Calculated properties

* TiReSe4 (space group P-6m2), at 1.5 GPa: PBEsol D(E) averaged from about 0.2 eV below to about 0.2 eV above EF 0.744 states/eV per atom
* tungsten titanium oxide (WTiO4) (space group Cmmm, orthorhombic), [010] axis strained uniaxially by +3%: PBE+rVV10L D(E) averaged from about 0.2 eV below to about 0.2 eV above EF 0.585 states/eV per atom
* ordered CoNiGe0.5Si1.5 (space group Pm, monoclinic), lattice fixed to that of Co2Pt2GeSi3: PBE D(E) averaged from about 0.2 eV below to about 0.2 eV above EF 0.414 states/eV per atom
* Sc-Ru compound Sc3Ru2 (space group P63/m, hexagonal), lattice fixed to that of Lu3Ru2: r²SCAN (remark: doubtful) D(E) averaged from about 0.2 eV below to about 0.2 eV above EF 0.521 states/eV per atom
* TaTiRu2Co2 (space group Imm2), -1.5% biaxial strain in the (010) plane: LDA D(E) averaged from about 0.2 eV below to about 0.2 eV above EF 1.215 states/eV per atom
* Co (space group Im-3m, cubic): PBEsol D(E) averaged from about 0.2 eV below to about 0.2 eV above EF 1.483 states/eV per atom, Fermi velocity averaged over the Fermi surface 3.216 10⁵ m/s, spin polarization around the Fermi energy -80.46 %, largest atomic spin magnetic moment 1.804 μB [expt.: Co (Im-3m): ordered moment 1.7 μB (film, for Co)]
* mercury fluoride (Hg2F) (space group P-3m1, trigonal): LDA (VWN) D(E) averaged from about 0.2 eV below to about 0.2 eV above EF 0.253 states/eV per atom, Fermi velocity averaged over the Fermi surface 9.965 10⁵ m/s
* barium manganese vanadium oxide (Ba2MnVO6) (space group Pmm2, orthorhombic), under biaxial strain of +1.5% in the (001) plane: PBEsol D(E) averaged from about 0.2 eV below to about 0.2 eV above EF 0.199 states/eV per atom, spin polarization around the Fermi energy 22.42 %, largest atomic spin magnetic moment 2.933 μB, mean biaxial stress (tension positive) 3.563 GPa
* Zr-Al compound Zr2Al (space group I4/mcm, tetragonal), (001) biaxial strain, ε∥ = +1%, ε⊥ = 0: r²SCAN D(E) averaged from about 0.2 eV below to about 0.2 eV above EF 1.036 states/eV per atom, strain-induced change in total energy 3.037 meV per atom, mean biaxial stress (tension positive) 2.131 GPa
* calcium nitride (Ca2N) (space group R-3m, rhombohedral): PBEsol D(E) averaged from about 0.2 eV below to about 0.2 eV above EF 0.300 states/eV per atom, Fermi velocity averaged over the Fermi surface 4.627 10⁵ m/s
* B2In2N3P (space group Amm2, orthorhombic): PBEsol D(E) averaged from about 0.2 eV below to about 0.2 eV above EF 0.398 states/eV per atom
* ordered PdPtGe0.5Si1.5 (space group Pm, monoclinic): r2SCAN+rVV10 D(E) averaged from about 0.2 eV below to about 0.2 eV above EF 0.266 states/eV per atom
* RuIrGeSi (space group P4mm): LDA D(E) averaged from about 0.2 eV below to about 0.2 eV above EF 0.477 states/eV per atom, Fermi velocity averaged over the Fermi surface 4.948 10⁵ m/s
* titanium platinum palladium silicide (Ti2PtPdSi4) (space group Pm, monoclinic): PBE D(E) averaged from about 0.2 eV below to about 0.2 eV above EF 0.440 states/eV per atom
* S2Se2TaW, 2D sheet, biaxial in-plane strain ε = +0.5%: PBEsol D(E) averaged from about 0.2 eV below to about 0.2 eV above EF 0.475 states/eV per atom, strain-induced change in total energy 0.592 meV per atom, mean normal membrane stress (tension positive) 0.763 N/m
* ordered Nb0.25Ta0.75 (space group P2/m, monoclinic): LDA D(E) averaged from about 0.2 eV below to about 0.2 eV above EF 1.343 states/eV per atom, Fermi velocity averaged over the Fermi surface 4.447 10⁵ m/s
* titanium palladium silicide (TiPdSi2) (space group Pmc21, orthorhombic): LDA (VWN) D(E) averaged from about 0.2 eV below to about 0.2 eV above EF 0.440 states/eV per atom
* vanadium platinum silicide (VPtSi) (space group F-43m, cubic), under an applied pressure of 16 GPa: r²SCAN D(E) averaged from about 0.2 eV below to about 0.2 eV above EF 0.568 states/eV per atom, Fermi velocity averaged over the Fermi surface 1.980 10⁵ m/s, spin polarization around the Fermi energy 100 %, largest atomic spin magnetic moment 1.076 μB
* Ag-Cu-Sn compound Ag3Cu3Sn2 (space group Pmm2, orthorhombic), under biaxial strain of -1% in the (001) plane: LDA D(E) averaged from about 0.2 eV below to about 0.2 eV above EF 0.263 states/eV per atom, mean biaxial stress (tension positive) -1.535 GPa
* ThNi2 (space group P6/mmm), on the lattice of ThCu2: LDA D(E) averaged from about 0.2 eV below to about 0.2 eV above EF 1.137 states/eV per atom, Fermi velocity averaged over the Fermi surface 2.682 10⁵ m/s, largest atomic spin magnetic moment 0.000 μB
* ordered Ga0.5Al0.5BP2 (space group Pmm2, orthorhombic): PBE D(E) averaged from about 0.2 eV below to about 0.2 eV above EF 0.290 states/eV per atom
* FeB-type HfSi (space group Pnma, orthorhombic), [100] axis strained uniaxially by -1%: PBEsol D(E) averaged from about 0.2 eV below to about 0.2 eV above EF 0.224 states/eV per atom, strain-induced change in total energy 0.998 meV per atom, σ_uniaxial (tensile > 0) -1.913 GPa
* GeMoSi (space group I4mm, tetragonal), under biaxial strain of +1.6% in the (001) plane: PBEsol (remark: doubtful: the average over energy may be far from the value at the Fermi level itself, and can even change the other way) D(E) averaged from about 0.2 eV below to about 0.2 eV above EF 0.113 states/eV per atom
* Ni4GeSi3 (space group Amm2): WC D(E) averaged from about 0.2 eV below to about 0.2 eV above EF 0.298 states/eV per atom
* niobium molybdenum nitride (NbMoN2) (space group P-3m1, trigonal), under an applied pressure of 5 GPa: WC D(E) averaged from about 0.2 eV below to about 0.2 eV above EF 0.384 states/eV per atom, Fermi velocity averaged over the Fermi surface 6.218 10⁵ m/s
* Pt-Pd compound Pt2Pd (space group P-3m1, trigonal): PBEsol D(E) averaged from about 0.2 eV below to about 0.2 eV above EF 1.798 states/eV per atom, Fermi velocity averaged over the Fermi surface 3.596 10⁵ m/s
* α-OSn, under biaxial strain of -2% in the (001) plane: r2SCAN+rVV10 D(E) averaged from about 0.2 eV below to about 0.2 eV above EF 0.054 states/eV per atom
* Sc-Ta-V-Re compound ScTaV2Re2 (space group Imm2, orthorhombic), under an applied pressure of 12 GPa: PBEsol D(E) averaged from about 0.2 eV below to about 0.2 eV above EF 0.450 states/eV per atom
* strontium silver nickel arsenide (SrAgNiAs2) (space group I-4m2, tetragonal), under biaxial strain of +2% in the (001) plane: PBEsol D(E) averaged from about 0.2 eV below to about 0.2 eV above EF 0.356 states/eV per atom, strain-induced change in total energy 4.396 meV per atom, mean biaxial stress (tension positive) 1.957 GPa
* NbS3SeSn (space group P3m1, trigonal): LDA D(E) averaged from about 0.2 eV below to about 0.2 eV above EF 0.531 states/eV per atom
* cobalt platinum nickel silicide (CoPt2NiSi2) (space group R3m, rhombohedral), under an applied pressure of 3 GPa: SCAN D(E) averaged from about 0.2 eV below to about 0.2 eV above EF 0.585 states/eV per atom
* Au-Cd-Pb compound AuCdPb8 (space group C222, orthorhombic): PBEsol (remark: doubtful) D(E) averaged from about 0.2 eV below to about 0.2 eV above EF 0.395 states/eV per atom